Simulation summary

Formula	Space group	Case	Theory	Remark	Result	experimental value
trigonal Bi₂Sc₃Te	No. 164	(101̄2) face	DFT-r2SCAN	-	surface energy σ 0.5 J/m²	-
Cd8SnGe7P16	I-4	-	r2SCANh	-	volume per atom 23 Å³/atom	-
KLaSe2	R-3m	-	DFT-r2SCAN	-	net spin moment 0.0 μ_B/atom	-
orthorhombic ordered In₀.₅GaAl₀.₅O₃	No. 33	-	DD-RSH-CAM with spin-orbit coupling	-	calculated band gap E_g 5.7 eV	-
orthorhombic InSbTe	No. 62	-	DFT-HSE06	-	calculated E_g^dir 1.02 eV; calculated E_g^SOC 0.89 eV	-
monoclinic Zr₄MgSr₂₃O₃₂	No. 8	nonmagnetic calculation	DFT-r2SCAN	-	volume per atom 17 Å³/atom	-
tetragonal ordered Hg₀.₂₅Cd₀.₇₅Te	No. 121	chlorine interstitial	r2SCAN+rVV10	-	effective volume of one added chlorine atom 18.1 Å³; net spin moment change of the simulation cell after inserting one chlorine atom 0.00 μB	-
triclinic Cr₁₂MnBa₁₇S₃₆	No. 1	-	DFT-HSE06	-	volume per atom 24 Å³/atom	-
Nb7Ru6B8	P6/m	(12-31) surface	DFT-r2SCAN	on (12−31), next to Nb and Ru	energy barrier for H₂O dissociation from the molecularly adsorbed state (r²SCAN) 0.31 eV; r2SCAN dissociative adsorption energy of H₂O (adjacent fragments) -2.45 eV; H₂O dissociation TS energy (r2SCAN) -0.725 eV	-
monoclinic lithium triniobate	No. 14	start: r²SCAN	G0W0 from r2SCAN	-	minimum direct G0W0 band gap (r2SCAN starting point) 4.87 eV; offset of the smallest direct gap above the band gap in G0W0 starting from r2SCAN 0.04 eV	band gap = 3.89 eV (powder, optical absorption edge)
cubic GaNiFe₆N₂	No. 225	(111) face	DFT-r2SCAN	-	surface energy σ 1.6 J/m²	-
tetragonal ZnNiZr₄	No. 97	(101) face, nonmagnetic calculation	DFT-r2SCAN	-	surface energy σ 1.7 J/m²	-